Calculated properties

Within DFT-HSE06, monoclinic Zn₄SnTe₄Se (Cm, no. 8) is found to have a cell volume per atom of 30.2 Å^3/atom.

Within DFT-r2SCAN, orthorhombic AgAlO₂ (Pna2₁, no. 33) is found to have a cell volume per atom of 12.7 Å^3/atom. Experimentally, it has a volume of 12.73 Å³/atom (diffraction).

Pd5Bi (Cmme) (+2.25% uniaxial strain along [100]) was studied in DFT-r2SCAN, where its cell volume per atom equals 16.5 Å^3/atom.

hexagonal MnCo₃ (P6̄m2, no. 187) was studied in PET-OMat-S (machine-learned potential), where its cell volume per atom equals 10.7 Å^3/atom.